DFT results

According to r2SCAN, a Zn_Cu center in CuTe4Zr2 (I41/amd) (1 out of 4) has a lattice constant a of 8.309 Å, a lattice constant c of 11.73 Å, a mean distance from the doped site to its 4 nearest neighbours of 2.620 Å and a change in volume per atom of 0.822 %.
At the r2SCAN level, a Cr_Ge center in GeNi2 (P63/mmc) (1 out of 12) shows a lattice constant a of 3.989 Å, a lattice constant c of 5.020 Å, a mean distance from the doped site to its 11 nearest neighbours of 2.541 Å and a change in volume per atom of 0.175 %.
At the r2SCAN level, Na substituting for Li in RbLiZnO2 (I-4m2) (1 in 5) shows a lattice constant a of 3.535 Å, a lattice constant c of 11.52 Å, a mean distance from the doped site to its 4 nearest neighbours of 2.147 Å and a change in volume per atom of 2.858 %.
At the r2SCAN level, a Nb_Zr center (15-fold site) in IrNZr3 (Cmcm) (1 out of 18) shows a lattice constant a of 3.312 Å, a lattice constant b of 11.46 Å, a lattice constant c of 8.854 Å, a mean distance from the doped site to its 2 nearest neighbours of 2.248 Å and a change in volume per atom of -0.843 %.
According to r2SCAN, an In_Ti center in Mg2O6TiZr (P4mm) (1 out of 4) has a lattice constant a of 3.837 Å, a lattice constant c of 10.51 Å, a mean distance from the doped site to its nearest neighbour of 1.999 Å and a change in volume per atom of 2.245 %.
At the r2SCAN level, an Al_Pt center (site 3 of 4) in AuFe2Pt9 (P4/mmm) (1 out of 36) shows a lattice constant a of 3.920 Å, a lattice constant c of 11.73 Å, a mean distance from the doped site to its 12 nearest neighbours of 2.713 Å and a change in volume per atom of -0.190 %.
At the r2SCAN level, Cr4S8Sn (F-43m) shows a lattice constant a of 10.14 Å, a density of 3.718 g/cm³, a mean distance to the nearest neighbour of 2.375 Å and a shortest distance between two atoms of 2.343 Å.
At the r2SCAN level, B2 TiZn (Pm-3m) shows a lattice constant a of 3.124 Å. When it is measured, a = 3.146 Å (B2 (CsCl type)).
According to PBEsol, an Au_Co center in C15 Co2Ti (1 out of 16) has a lattice constant a of 6.623 Å, a mean distance from the doped site to its 6 nearest neighbours of 2.452 Å and a change in volume per atom of 3.235 %.
At the r2SCAN level, a Pd_Pt center (next to 4 Co and 8 Fe) in CoFe4Pt3 (C2/m) (1 out of 12) (remark: doubtful: the cells may differ in a second way, such as a distortion that only some of them made, so their differences needn't come from the stated change) shows a lattice constant a of 5.489 Å, a lattice constant b of 5.496 Å, a lattice constant c of 7.594 Å, a mean distance from the doped site to its 12 nearest neighbours of 2.649 Å and a change in volume per atom of -0.084 %.
According to HSE06, orthorhombic AgGaS2 has a lattice constant a of 6.673 Å, a lattice constant b of 8.075 Å, a lattice constant c of 6.488 Å, a density of 4.593 g/cm³, a mean distance to the nearest neighbour of 2.349 Å and a shortest distance between two atoms of 2.278 Å. In experiments on AgGaS2 (I-42d), the density is 4.58 g/cm³. In experiments on AgGaS2 (Pna21), a = 6.577, b = 8.066, c = 6.451 Å (nanostructure, powder XRD, on the paper's own axes).
According to r2SCAN, BaPPd2 (I41/amd) has a lattice constant a of 5.170 Å and a lattice constant c of 15.48 Å.